DFT results

r2SCAN+rVV10 run on Sc5SbTe4 (No. 87) finished: elongation of the equilibrium shape = 1.02, flatness of the equilibrium shape = 1, mean surface energy of the equilibrium shape = 0.63 J/m², formation energy of a 5 nm particle = -1.139 eV per atom, sphericity of the equilibrium shape = 0.84
r2SCAN run on Ge5Te6 (No. 166) finished: magnetic moment = 0.00 μB/atom
r2SCAN run on AlSiCN (No. 26) finished: calculated band gap = 2.26 eV
a hydrogen-like model (on r2SCAN+rVV10's band mass) run on As2Te2Se (R-3m), interstitial Al (remark: a hydrogen-like estimate) finished: defect's donor level, below the conduction-band bottom = 0.00 eV
r2SCAN run on ZrTi2O6 (No. 162) finished: formation energy = -3.42 eV/atom
r2SCAN run on Si2BAs (I-42d) finished: density = 3.63 g/cm³, energy above competing phases = 18 meV/atom, cohesive energy = 4.68 eV/atom
r2SCAN run on TiNb7 (No. 139) finished: magnetic moment = 0.00 μB/atom
HSE06 run on cadmium diarsenide (CdAs2) (No. 92) finished: formation energy = -0.14 eV/atom [experiment: CdAs2 (I4122): formation enthalpy -23.4 kJ/mol (emf of a molten-salt cell)]
r2SCAN+rVV10 run on CdGa4Sb4Se (R3m), (10-11) surface finished: surface energy = 0.76 J/m2
optB86b-vdW run on ScInS3 (No. 36) finished: calculated band gap = 1.58 eV
r2SCAN+rVV10 run on SrYPd2 (No. 123) finished: formation energy = -0.73 eV/atom
r2SCAN+rVV10 run on PrVO3 (Pnma) finished: density = 6.74 g/cm³, energy above competing phases = -116 meV/atom [experiment: density 6.759 g/cm³ (perovskite, from unit-cell volume)]
r2SCAN run on macedonite (PTO) finished: density = 7.60 g/cm³, energy above competing phases = -28 meV/atom, cohesive energy = 5.73 eV/atom [experiment: density 7.9 g/cm³ (single crystal)]
r2SCAN run on rocksalt cobalt monoxide (No. 225) finished: magnetic moment = 0.00 μB/atom
r2SCAN+U run on Cu2MoO5 (No. 12) finished: formation energy = -1.34 eV/atom
r2SCAN+rVV10, against HSE06's band edges run on GeAsSe (Pnna), interstitial Cl finished: defect's donor level, below the conduction-band bottom = 0.95 eV, defect's acceptor level, above the valence-band top = 1.31 eV, defect's deepest level, from the nearer band edge = 0.95 eV